Task: estimate the HSEsol result for MgHgZn$_{3}$Te$_{5}$ in R3m.
Answer: calculated smallest direct gap 1.206 eV

Q: What does MACE-MPA-0 (machine-learned potential) give for CoMn$_{3}$B$_{2}$ in Fmm2?
A: The formation energy is -0.4 eV per atom.

Task: estimate the r²SCAN result for Ta$_{2}$Mn$_{2}$IrRh$_{3}$ in Fmmm (remark: doubtful: it relaxed to a cell whose proportions differ from the given one's by over 8%).
Answer: density of states within about 0.4 eV of the Fermi level 0.486 states/eV per atom, spin polarisation near the Fermi level -55.07 %, shear modulus (Hill average) 96.92 GPa, Young's modulus (Hill average) 255.2 GPa, highest zone-centre vibration of the computed cell 249.1 cm⁻¹ and largest spin moment on one atom 3.816 μB

Task: estimate the GGA-PBEsol result for LuAlTa$_{2}$O$_{8}$ in P2/m (remark: doubtful).
Answer: electron effective mass 0.88 electron masses

Task: estimate the PBEsol+D3(BJ) result for 2H-Ag.
Answer: volume 16 Å³ per atom
When Ag (P63/mmc) is measured, the volume is 17.81 Å³/atom (diffraction).

Task: estimate the PET-OMat-S (machine-learned potential) result for NaAlTe2 in C2.
Answer: lowest optical phonon at the zone centre (negative if imaginary) 41.30 cm⁻¹

Q: What does r²SCAN+D4 give for CdAl2SeTe3 in P1?
A: The hole mass (harmonic mean over directions) is 0.760 m_e.

Task: estimate the r²SCAN result for NbRhAl$_{2}$ in P4/mmm.
Answer: density of states within about 0.2 eV of the Fermi level 0.360 states/eV per atom, Drude plasma energy (mean over directions) 4.815 eV, Drude plasma energy (in the basal plane) 5.005 eV, Drude plasma energy (along c) 4.409 eV, resistivity times mean free path, ρλ (mean over directions) 14.14 10⁻¹⁶ Ω m² and resistivity times mean free path, ρλ (in the basal plane) 12.83 10⁻¹⁶ Ω m²

Q: What does r²SCAN give for CuAl2-type Ta$_{2}$Ni?
A: The formation energy is -0.2 eV per atom.

Q: What does PET-OMat-S (machine-learned potential) give for RuCu in P4mm?
A: The elastic constant C44 is 125.0 GPa, the Poisson's ratio (Hill average) is 0.305, the longitudinal speed of sound in a polycrystal is 5.386 km/s, the transverse speed of sound in a polycrystal is 2.850 km/s and the elastic Debye temperature is 403.1 K.

Q: What does r²SCAN give for LaPd$_{4}$Zn in Cmmm (ε$_{biax}$ = -4.5% in the (100) plane)?
A: The volume is 17 Å³ per atom.

Q: What does PET-OMat-S (machine-learned potential) give for BaBi in P-62m?
A: The formation energy is -0.8 eV per atom.